DFT results

## hexagonal YAuIn (space group P-62m, hexagonal)
r²SCAN results
cell volume per atom: 22.8 Å³ per atom
observed: volume 22.24 Å³/atom (diffraction)

## cubic Sr2ScAsO6 (space group Fm-3m, cubic)
r²SCAN results
cell volume per atom: 11.9 Å³ per atom

## KCrH3 (space group Pm-3m)
r2SCAN+rVV10 results
cell volume per atom: 11.6 Å³ per atom

## tetragonal Ba2BiScO5 (space group I4mm, tetragonal)
r2SCAN+rVV10 results
cell volume per atom: 16.5 Å³ per atom

## monoclinic BiO(HCO2) (space group P21/m, monoclinic)
r²SCAN results
cell volume per atom: 12.1 Å³ per atom

## orthorhombic Hf2IrSi (space group Amm2, orthorhombic)
rev-vdW-DF2 results
cell volume per atom: 17.9 Å³ per atom

## hexagonal KYPd2As2 (space group P63/mmc, hexagonal)
r²SCAN results
cell volume per atom: 23.2 Å³ per atom

## SrTiCl6 (space group P1)
r²SCAN results
cell volume per atom: 27.5 Å³ per atom

## tetragonal Ag2InGaS4 (space group I-4, tetragonal)
r²SCAN results
cell volume per atom: 23.1 Å³ per atom

## monoclinic CoAlV2O8 (space group Cm, monoclinic), treated as non-magnetic
r²SCAN results
cell volume per atom: 10.6 Å³ per atom

## TiVNiBe3 (space group R3m)
GGA-PBE results
cell volume per atom: 10.8 Å³ per atom

## cubic Rh3InH (space group Pm-3m, cubic)
r²SCAN results
cell volume per atom: 12.5 Å³ per atom

## barium monoferrite (BaFe2S4)
r²SCAN results
cell volume per atom: 23.0 Å³ per atom

## hexagonal Mg2ZnBN3 (space group P63/mmc, hexagonal)
r2SCAN+rVV10 results
cell volume per atom: 12.0 Å³ per atom

## Tl2HgF2 (space group I4/mmm)
optB86b-vdW results
cell volume per atom: 23.4 Å³ per atom

## LiAl(CN2)2 (space group C2/m)
rev-vdW-DF2 results
cell volume per atom: 9.8 Å³ per atom

## trigonal ThOsI (space group P-3m1, trigonal)
r²SCAN results
cell volume per atom: 32.4 Å³ per atom

## tetragonal BaMn2P2 (space group I4/mmm, tetragonal)
r2SCAN+rVV10 results
cell volume per atom: 20.9 Å³ per atom
observed: volume 21.29 Å³/atom (diffraction)

## BaPbLuTaO6 (space group R3)
r²SCAN results
cell volume per atom: 14.7 Å³ per atom

## trigonal AlGeSbO6 (space group P312, trigonal)
HSE results
cell volume per atom: 9.6 Å³ per atom

## hexagonal BaBeSi (space group P63/mmc, hexagonal)
r²SCAN results
cell volume per atom: 24.4 Å³ per atom

## scheelite-type KTcO4 (space group I41/a)
r²SCAN results
cell volume per atom: 16.8 Å³ per atom
observed: volume 16.99 Å³/atom (diffraction)

## ferroelectric CsH2PO4
r2SCAN+rVV10 results
cell volume per atom: 14.1 Å³ per atom
observed: volume 14.64 Å³/atom (diffraction)

## Li4Hg3Sn (space group Im-3m)
r²SCAN results
cell volume per atom: 18.4 Å³ per atom

## RbNa(IO3)2 (space group R3)
r²SCAN results
cell volume per atom: 17.7 Å³ per atom

## CsCl-type HfRh
r²SCAN results
cell volume per atom: 17.2 Å³ per atom
observed: volume 16.80 Å³/atom (diffraction)

## tetragonal KMnOBr2 (space group P4/mbm, tetragonal)
r2SCAN+rVV10 results
cell volume per atom: 21.4 Å³ per atom

## KTe3 (space group Cmcm)
r2SCAN+rVV10 results
cell volume per atom: 36.2 Å³ per atom

## cubic Mo3Tc (space group Fm-3m, cubic)
r²SCAN results
cell volume per atom: 15.3 Å³ per atom

## orthorhombic Sr3Al4Ge4 (space group Immm, orthorhombic)
r²SCAN results
cell volume per atom: 23.5 Å³ per atom

## orthorhombic Sr2Nb2O7 (space group Ima2, orthorhombic)
r²SCAN results
cell volume per atom: 13.9 Å³ per atom
observed: Sr2Nb2O7 (Cmc21): volume 13.58 Å³/atom (diffraction)

## La3Ni4Ga2 (space group C2/m)
r²SCAN results
cell volume per atom: 19.6 Å³ per atom
observed: volume 19.89 Å³/atom (diffraction)